DFT-r2SCAN predicts that BaHf6Ta2Sb4S24 (C2/m) has a modulus of rigidity (G) of 15 GPa and an elastic modulus (E) of 35 GPa.
DFT-HSE06 predicts that K₄CaSi₂Se₂S₄ (C2, #5) has a mean atomic volume of 27.1 A^3/atom.
DFT-r2SCAN gives Gd₄V₃O₄Se₅ (R3̄m, #166) a highest magnetic moment on any atom of 6.86 μ_B, a magnetic polarization J of 0.00 T and an energy by which FM order is favored over the best competing order of -38 meV per magnetic atom.
DFT-r2SCAN predicts that chalcopyrite magnesium germanium phosphide has a net magnetic moment μ of 0.00 Bohr magnetons per atom.
DFT-r2SCAN predicts that YTiGe (I4/mmm, #139) has a modulus of rigidity (G) of 60 GPa and an elastic modulus (E) of 148 GPa.
HSE06+D3 gives Cd6(SH)S5Cl (P21/m) a mean atomic volume of 23.6 A^3/atom.
an optimally tuned hybrid (PBE-based) predicts that Cd₂ZnSe₃ (Cc, #9) has a tuned fraction of short-range exact exchange of 34.8 % and a quadratic spread of the Wannier function used to tune the functional of 2.88 Å².
r2SCAN+rVV10 predicts that CsNaC₈Bi₄Se₂ (C2/m, #12) has a Wulff-shape surface energy Σγ_hkl A_hkl/ΣA_hkl of 0.32 J m-2, a fraction of the Wulff shape covered by the predominant {hkl} family of 82 %, a Wulff shape flatness of 8.1 and an equilibrium crystal shape (ECS) elongation of 1.06.
DFT-r2SCAN gives the (112) surface of MnRhPdGa (I-4m2) a surface energy σ of 1.59 J m-2.
r2SCAN+D4 predicts that Bi₂Te₃ (bismuth(III) telluride) (P6₃mc, #186) has a modulus of rigidity (G) of 15 GPa and an elastic modulus (E) of 38 GPa. As measured, Bi2Te3 (R-3m) has a shear modulus of 18 GPa (polycrystal, 300 K, resonant ultrasound) and a Young's modulus of 32 GPa.
DFT-r2SCAN gives RbYTeSe (R3m, #160) a modulus of rigidity (G) of 21 GPa and an elastic modulus (E) of 53 GPa.
r2SCAN+rVV10 predicts that CuHgBeGaTe₄ (I4̄, #82) has a ρ_calc of 6.46 g/cm³, a formation energy ΔEcp relative to the most competing phases of 32 meV atom⁻¹ and an energy of cohesion of 3.01 eV atom⁻¹.
DFT-r2SCAN predicts that the (211) surface of In2SnTe (I-42d) has a surface energy σ of 0.41 J m-2.
r2SCAN+U gives Mg₂MoO₄ (P4₁22, #91) a formation energy per atom of -2.59 eV atom⁻¹.
DFT-r2SCAN gives the (101) surface of Dy5AsS5 (C2/m) a surface energy σ of 0.68 J m-2.
r2SCAN+rVV10 predicts that NaLi₁₁Cu₅AuSn₆ (P3m1, #156) has a formation energy per atom of -0.33 eV atom⁻¹.
r2SCAN+rVV10 gives AgZnGaSe3 (Cm) a modulus of rigidity (G) of 21 GPa and an elastic modulus (E) of 57 GPa.
HSEsol gives ZnAl32Sn15Te16 (P-4) a net magnetic moment μ of 0.00 Bohr magnetons per atom.
DFT-r2SCAN gives ZrTaBC (Cmcm, #63) a ρ_calc of 9.99 g/cm³, a formation energy ΔEcp relative to the most competing phases of 61 meV atom⁻¹, an energy of cohesion of 7.75 eV atom⁻¹ and a N(EF) of 0.18 per eV per atom.
DFT-r2SCAN gives the (110) surface of Cs3BiS3 (P213) a surface energy σ of 0.19 J m-2.
DFT-r2SCAN predicts that TiSi₃C₄ (101̄7) (R3m, #160) (remark: may be polar) has a surface energy σ of 2.96 J m-2.
DFT-r2SCAN predicts that CsPaAsP (R3̄m, #166) has a net magnetic moment μ of 0.00 Bohr magnetons per atom.
r2SCAN+rVV10 predicts that MgAl2Te4 (Aem2) has a net magnetic moment μ of 0.00 Bohr magnetons per atom.
r2SCAN+U predicts that CuCrO₄ (copper chromate) (Cmcm, #63) has a mean atomic volume of 11.6 A^3/atom.